fcc Ir (Fm-3m) was studied in vdW-DF-C09, where its calculated energy gap equals 0.0 eV. When it is measured, the band gap is 0 eV (a metal, no gap).
Within RPBE, HgMgZnSe3 (P1) is found to have a calculated energy gap of 0.8 eV.
Sc3InN4 (I4/mmm) was studied in AM05, where its calculated energy gap equals 0.6 eV.
Within HSE06, the (110) surface of rock-salt BaS (Fm-3m) (9.1 Å film) is found to have a calculated energy gap of 3.1 eV. In experiments on bulk BaS (NaCl structure, Fm-3m), the band gap is 3.81 eV (2 K, indirect, X-Gamma).
InTe (P-6m2) was studied in SCAN, where its calculated energy gap equals 0.5 eV. In the lab, InTe (tetragonal TlSe-type, I4/mcm) shows a band gap of 0.4 eV (77 K, scanning tunnelling spectroscopy).
The (11-20) surface plane of PtLi (P-6m2) (5.5 Å thick film) was studied in LDA, where its calculated energy gap equals 0.0 eV.
The (0 1 0) surface plane of VTlO3 (Pbcm) (16.4 Å thick film) was studied in PBEsol, where its calculated energy gap equals 2.7 eV.
Nb2YLaO8 (C2) was studied in HSE06@PBE, where its calculated energy gap equals 5.7 eV.
The (11-20) surface of B2PSb (P3m1) (5.2 Å film) was studied in HSE03, where its calculated energy gap equals 0.0 eV.
Within PBE, the (11-20) surface of Cd2SSe (R3m) (8.6 Å film) is found to have a calculated energy gap of 1.5 eV.
Within HSE06, the (1 0 0) surface plane of GeSi2 (C2/m) (5.8 Å slab, dangling bonds saturated with H) is found to have a calculated energy gap of 2.3 eV.
A film with its surfaces parallel to the (101) planes of FeMn (≈8-Å-thick layer, film plane {111} in the underlying cubic frame) was studied in PW91 (remark: doubtful), where its calculated energy gap equals 0.0 eV.
Within PBE, Ruddlesden-Popper Sr2ZrO4 (I4/mmm) is found to have a calculated energy gap of 3.2 eV.
Within HSEsol, the (11-20) surface of Sn2GeSeTe2 (P3m1) (8.7 Å film) is found to have a calculated energy gap of 1.1 eV.
Within HSE06, AlGa3Y4N8 (Pm) is found to have a calculated energy gap of 2.1 eV.
Within rev-vdW-DF2, a nanosheet of SiP (C2/m) (3-layer) is found to have a calculated energy gap of 1.2 eV. In the lab, bulk SiP (Cmc21) shows a band gap of 1.71 eV.